Simulation summary

* monoclinic HfSi₃O₈ [C2, No. 5]: PBEsol D_calc 3.009 g/cm^3, mean nearest-neighbour distance 1.647 Å, a-axis lattice constant 7.498 Å, lattice parameter b 7.629 Å, length of lattice vector c 7.539 Å, lattice angle β of the conventional cell 90.04 deg
* hexagonal LuFe₆Ge₃Si₃ [P6̄m2, No. 187]: MS2 magnetization M 0.62 μB/atom
* ε-Cu3Sn [Pmmn], at 3 GPa: PBE average volume per atom 14.3 Å³/atom [experiment: Cu3Sn (Pmmn) at ambient pressure: volume 14.05 Å³/atom (diffraction)]
* orthorhombic manganese silicon nitride (MnSiN₂) [Pna2₁, No. 33], +1% biaxial strain parallel to (010), zero out-of-plane strain: LAK maximum local spin moment 4.312 Bohr magnetons
* tetragonal HfTaC₂ [P4/mmm, No. 123], same cell size and shape as VTaC₂: optB88-vdW bulk elastic modulus 476 GPa
* B4NPAs2 [Pmm2], at 6 GPa: PBE+D3(BJ) lattice parameter b 6.063 Å, D_calc 3.882 g/cm^3, mean nearest-neighbour distance 1.712 Å, volume strain εV -13.67 %
* cubic KCr₃Mn₄O₁₂ [Im3̄, No. 204]: PBE+U magnetization M 1.15 μB/atom
* rhombohedral CoCu [R3̄m, No. 166]: SevenNet-0 (machine-learned potential) θD^el 354.5 K